## TaIr [P4/mmm]
PBEsol+SOC results
remark: without LO-TO splitting
highest zone-center phonon frequency: 178 cm⁻¹

## epsilon-indium sulphide, +1.5% shear, axes [0001] and [1-100]
r2SCAN+rVV10 results
calculated smallest direct gap: 1.318 eV
expt.: unstrained In2S3 (β, I41/amd): smallest direct gap = 2.0 eV (300 K, optical)

## BaVN3 [Cmcm], external pressure of 4 GPa
PBEsol results
density of states within about 0.2 eV of the Fermi level: 0.236 states/eV per atom

## K3ZnF6 [P-1], (001) biaxial strain, ε_∥ = +3%, ε_⊥ = 0
r2SCAN results
mean distance to the nearest neighbour: 2.168 Å
shortest distance from F to its first shell of neighbours: 1.948 Å
longest distance from F to its first shell of neighbours: 1.961 Å

## NaTi2BiO6 [R3]
PBEsol results
formation energy: -2.50 eV per atom

## TiNb2Ru3 [P4/mmm]
BEEF-vdW results
density of states within about 0.4 eV of the Fermi level: 0.945 states/eV per atom

## LiTaOsPb [F-43m]
PET-OMat-S (machine-learned potential) results
longitudinal speed of sound in a polycrystal: 4.143 km/s
transverse speed of sound in a polycrystal: 2.116 km/s
elastic Debye temperature: 275.8 K

## AgCd2AlO4 [I-42m]
LDA results
formation energy: -1.57 eV per atom

## CrPb4 [Im-3m]
LDA results
remark: not the ground state
density of states within about 0.2 eV of the Fermi level: 0.618 states/eV per atom
spin polarisation near the Fermi level: 47.61 %
largest spin moment on one atom: 3.282 μB

## HfPdGe2 [P4/mmm]
HSE06 results
remark: without LO-TO splitting
highest zone-center phonon frequency: 210 cm⁻¹

## BaSiTe3 [C2/m]
r2SCAN results
formation energy: -0.88 eV per atom

## HfNb3PtIn [P1]
BLYP results
density of states within about 0.4 eV of the Fermi level: 0.815 states/eV per atom

## ordered Ba0.5Sr0.5SnS2 [P2/m]
PET-OMat-S (machine-learned potential) results
formation energy: -1.22 eV per atom

## TiVCSi [P-3m1]
HSE06 results
density of states within about 0.2 eV of the Fermi level: 0.309 states/eV per atom

## BaZrV2O8 [P-3m1]
HISS+SOC results
remark: doubtful
hole mass (harmonic mean over directions): 1.902 m_e

## In2PbGeTe2 [Cm], +2% biaxial strain in the (001) plane
rVV10 results
longest distance from Ge to its first shell of neighbours: 2.791 Å
strain normal to the (001) plane: -1.346 %

## hexagonal MnPtGa [P63/mmc]
HSE06 results
net magnetic moment: 1.39 μB per atom
expt.: net moment = 1.1 μB/atom (saturated by a field of about 0.5 T along c, from 2 to 50 K, by magnetometry, on a single crystal)

## NaAgSeTe2 [C2/c]
evGW0@r2SCAN results
remark: doubtful
calculated band gap: 0.60 eV

## IrPtAl4 [C2/m]
r2SCAN results
mean distance from the Pt site to its 12 nearest neighbours: 2.737 Å

## CdFeSn [P4/nmm]
LDA results
remark: doubtful: it includes the strain energy of another functional's geometry
formation energy: 0.29 eV per atom

## ordered Hf0.5Ti0.5PdW [Imm2]
PET-OMat-S (machine-learned potential) results
volume: 17.3 Å³ per atom

## SrMnCuP2 [I-4m2]
PBEsol results
remark: not the ground state
volume: 17.2 Å³ per atom

## VPt [P4/mmm], +2% (001) biaxial strain
LDA (VWN) results
density of states within about 0.2 eV of the Fermi level: 0.837 states/eV per atom
mean Fermi velocity: 3.867 10⁵ m/s

## BeHgZnS3 [Imm2]
r2SCAN results
lowest optical phonon at the zone centre (negative if imaginary): 33.19 cm⁻¹
mean lattice thermal conductivity at 300 K: 3.000 W/(m K)
mean lattice thermal conductivity at 300 K with a single isotope of each element: 3.073 W/(m K)